First-principles data

1. BaCd2P2 (space group P-3m1): PET-MAD-S 1.6 (machine-learned potential) G<sub>H</sub> 31.35 GPa, VRH Young's modulus 78.74 GPa, elastic stiffness constant C<sub>11</sub> 101.6 GPa, elastic stiffness constant C<sub>12</sub> 28.74 GPa, elastic stiffness constant C<sub>13</sub> 31.86 GPa, elastic stiffness constant C<sub>33</sub> 95.45 GPa
2. CdMgS<sub>4</sub>Zn<sub>2</sub> (space group P3m1), -3% [0001] uniaxial strain: PBE effective mass of electrons 0.18 m0
3. SnCdS2 (space group P4/mmm), +2% uniaxial strain along [100]: r2SCAN lowest zone-center optical phonon frequency (negative if imaginary) 23.13 cm⁻¹
4. delafossite AlAuO<sub>2</sub> (space group R-3m): PBE average volume per atom 11.5 Å3/atom
5. Cu<sub>5</sub>In<sub>3</sub>O<sub>4</sub> (space group P2): vdW-DF-cx (remark: doubtful: it includes the strain energy of another functional's geometry) formation energy from the elements -0.45 eV/atom
6. SiTi<sub>2</sub>V (space group P4/mmm): PET-OMat-S (machine-learned potential) G<sub>H</sub> 40.61 GPa, VRH Young's modulus 111.1 GPa, polycrystalline Poisson's ratio ν (Hill average) 0.368, speed of sound (longitudinal, polycrystalline) 6.286 km/s, polycrystalline transverse sound velocity 2.871 km/s, θ<sub>D</sub> from elastic constants 393.0 K
7. ScGa2AlO6 (space group Cm): PBE effective mass of electrons 0.34 m0
8. Al2PSb (space group R3m), +1.6% biaxial strain in the (0001) plane, other dimensions held: PBE (remark: without LO-TO splitting) highest Γ-point phonon frequency 395 cm⁻¹
9. Bi<sub>2</sub>Cr<sub>2</sub>K<sub>2</sub>O<sub>7</sub> (space group C2/m): PBE+U largest on-site spin moment 2.800 Bohr magnetons
10. Li<sub>4</sub>P<sub>2</sub>Sr (space group R-3m): LDA formation energy from the elements -0.90 eV/atom
11. Ti2MoCN2 (space group P3m1, no. 156): PET-OMAD-S (machine-learned potential) average volume per atom 9.6 Å3/atom
12. CsNbO3 (space group R3m): PBE effective mass of electrons 1.66 m0
13. Cd<sub>6</sub>S<sub>3</sub>SeTe<sub>2</sub> (space group P3m1), biaxially strained by +3% in the (11-20) plane: PBEsol average volume per atom 28.6 Å3/atom
14. MoSe<sub>3</sub>TeW (space group P1), +1% [001] uniaxial strain: rVV10 (remark: doubtful: it relaxed to a cell whose proportions differ from the given one's by over 8%) directionally averaged hole effective mass (harmonic mean) 1.049 m0, E<sub>strain</sub> 0.967 meV atom⁻¹, tension-positive uniaxial stress 1.361 GPa
15. BiLaO<sub>6</sub>Ti<sub>2</sub> (space group R32): MACE-MPA-0 (machine-learned potential) formation energy from the elements -2.77 eV/atom
16. OPbS (space group P4/nmm): r2SCAN (remark: doubtful: it includes the strain energy of another functional's geometry) formation energy from the elements -0.35 eV/atom
17. Al2AsSb (space group R3m): PET-MAD-S 1.6 (machine-learned potential) lowest zone-center optical phonon frequency (negative if imaginary) 62.24 cm⁻¹
18. AuCsSe (space group Cmcm), +1.2% [100] uniaxial strain: PBE E<sub>strain</sub> 0.437 meV atom⁻¹, tension-positive uniaxial stress 0.318 GPa
19. CdIn2S4 (space group Ama2): HSE06@PBE theoretical E<sub>g</sub> 1.97 eV; vs lab value: CdIn2S4 (Fd-3m): band gap = 2.28 eV (300 K, indirect, absorption)
20. CsF<sub>3</sub>Tl (space group Fm-3m), biaxially strained by +1% in the (001) plane: PET-MAD-S 1.6 (machine-learned potential) E<sub>strain</sub> 1.004 meV atom⁻¹, direction-averaged in-plane stress σ<sub>ip</sub> (positive for tension) 0.730 GPa
21. rock-salt PbTe (space group Fm-3m): HSE06@PBE theoretical E<sub>g</sub> 1.14 eV; vs lab value: band gap = 0.32 eV (rock salt, 300 K, earlier experiment)
22. C<sub>2</sub>SiZr (space group P6<sub>3</sub>mc), -2.25% [0001] uniaxial strain: r2SCAN+D3(BJ) directionally averaged hole effective mass (harmonic mean) 0.772 m0, E<sub>strain</sub> 6.866 meV atom⁻¹, tension-positive uniaxial stress -7.348 GPa
23. InN<sub>2</sub>Sc (space group C2/m): SevenNet-0 (machine-learned potential) lowest zone-center optical phonon frequency (negative if imaginary) 119.7 cm⁻¹
24. HfN<sub>3</sub>NbZr (space group P-3m1): PET-OMat-S (machine-learned potential) lowest zone-center optical phonon frequency (negative if imaginary) 70.65 cm⁻¹
25. CGe<sub>3</sub> (space group P-3m1): GFN1-xTB (tight binding) (remark: without LO-TO splitting) highest Γ-point phonon frequency 921 cm⁻¹
26. elpasolite cesium lithium yttrium chloride (space group Fm-3m), biaxially strained by +1% in the (110) plane: HSE06@PBE theoretical E<sub>g</sub> 6.54 eV; vs lab value: unstrained Cs2LiYCl6 (Fm-3m): band gap = 7.5 eV (estimate from optical spectroscopy)
27. Fe<sub>3</sub>Mn (space group Pm-3m), biaxially strained by +0.5% in the (001) plane: PBEsol (remark: doubtful; without LO-TO splitting) highest Γ-point phonon frequency 204 cm⁻¹
28. L12 Ni<sub>3</sub>Pt: PET-OMat-S (machine-learned potential) speed of sound (longitudinal, polycrystalline) 5.057 km/s, polycrystalline transverse sound velocity 2.645 km/s, θ<sub>D</sub> from elastic constants 383.6 K
29. SeSn<sub>3</sub>Te<sub>2</sub> (space group P-3m1), +2.4% biaxial strain parallel to (0001), zero out-of-plane strain: PBEsol average distance from each atom to its closest neighbor 3.114 Å, shortest Te–X distance (X in the first shell) 3.182 Å, maximum distance from Te to its first-shell neighbors 3.183 Å
30. Mn<sub>2</sub>OS (space group P2<sub>1</sub>/m): SevenNet-l3i5 (machine-learned potential) (remark: doubtful: it relaxed to a cell whose proportions differ from the given one's by over 8%) lowest zone-center optical phonon frequency (negative if imaginary) 103.9 cm⁻¹
31. AlGa<sub>5</sub>In<sub>2</sub>P<sub>8</sub> (space group P3m1): PET-OMAD-S (machine-learned potential) G<sub>H</sub> 38.52 GPa, VRH Young's modulus 98.51 GPa, elastic stiffness constant C<sub>11</sub> 127.4 GPa, elastic stiffness constant C<sub>12</sub> 53.10 GPa, elastic stiffness constant C<sub>13</sub> 37.24 GPa, elastic stiffness constant C<sub>33</sub> 158.7 GPa
32. selenium (Se) (space group P3<sub>1</sub>21), +1.5% [0001] uniaxial strain: LDA (remark: doubtful: the gap is so narrow that the bands may be inverted) directionally averaged hole effective mass (harmonic mean) 0.165 m0; vs lab value: unstrained Se (trigonal, P3121): hole mass = 1.4 m_e (density-of-states)